Simulation summary

GFN1-xTB (tight binding) predicts that Mo₃ReS₈ (Pmm2, orthorhombic) (remark: doubtful: it relaxed to a cell whose proportions differ from the given one's by over 8%) has a mean atomic volume of 17.7 Å³ per atom.
MACE-MPA-0 (machine-learned potential) gives GeO₆Si₂ (C222, orthorhombic) a mean atomic volume of 14.8 Å³ per atom.
PBEsol gives GeSi9C4 (Cm) (+1% biaxial strain in the (100) plane) a mean atomic volume of 14.2 Å³ per atom.
PET-OMAD-S (machine-learned potential) gives AgLiS₂ (Pnnm, orthorhombic) (remark: without LO-TO splitting) a highest-frequency Γ mode without LO–TO splitting of 326 cm-1.
MS2 gives SnGe3O8 (Immm) a mean atomic volume of 10.2 Å³ per atom.
PBE gives N₃VW₂ (Pmn2₁, orthorhombic) (constrained to the Nb₂VN₃ lattice) an avg. NN distance rNN of 2.159 Å and an average W-site bond length (6 nearest neighbors) of 2.189 Å.
PBEsol predicts that MnTe₂Zn (Pnnm, orthorhombic) has a net magnetic moment μ of 0.76 μ_B/atom.
HSE06@PBE gives AlGaIn₂N₄ (Fmm2, orthorhombic) a calculated min. direct gap of 1.716 eV.
LDA predicts that rubidium fluoride (RbF) (P6₃/mmc, hexagonal) (remark: doubtful: it includes the strain energy of another functional's geometry) has a relative total energy (Pm-3m phase taken as zero) of 0.49 meV/atom.
PET-OMat-S (machine-learned potential) predicts that Al8BC5 (R-3m) has a mean atomic volume of 12.0 Å³ per atom.
PET-OMat-S (machine-learned potential) predicts that Pb4SSe3 (P4/mmm) (remark: without LO-TO splitting) has a highest-frequency Γ mode without LO–TO splitting of 169 cm-1.
r2SCAN+D3(BJ) predicts that MgO₂Zn (P-6m2, hexagonal) has a calculated band-gap energy of 1.81 eV. Measurements on Mg0.5Zn0.5O (alloy) find a band gap of 4.5 eV (film).
PBEsol gives α-germanium telluride ((0001)-plane biaxial strain: +1.5%) a unit-cell parameter a of 4.225 Å, a lattice parameter c of 10.34 Å, a density of 6.238 g/cm3, an avg. NN distance rNN of 2.851 Å, a minimum distance from Ge to its nearest neighbors of 2.851 Å and a longest Ge bond length in the first coordination shell of 3.137 Å. Measurements on unstrained GeTe (R3m) find a = 4.16, c = 10.677 Å (powder XRD) and a density of 6.14 g/cm³.
LDA predicts that spinel MgV2O4 (Fd-3m) (remark: not the ground state; doubtful) has an electronic DOS in a window of about ±0.4 eV centered on the Fermi energy of 0.697 states/eV per atom and a spin polarisation of the electronic states near the Fermi level of 68.50 %.
PBEsol predicts that AgNaO₆Rb₂Ti₂ (C2, monoclinic) (+6.75% shear, axes [001] and [010]) has a strain energy of 5.180 meV/atom and a shear stress σs of 1.701 GPa.
rev-vdW-DF2 predicts that a 2D sheet of GeSe₂Sn has an electron affinity χ of 4.12 eV.